LiTaO3 (space group Cmmm) was studied in PBEsol, where its atomic volume equals 12.8 Å^3/atom. Measurements on LiTaO3 (R3c) find a volume of 10.56 Å³/atom (diffraction).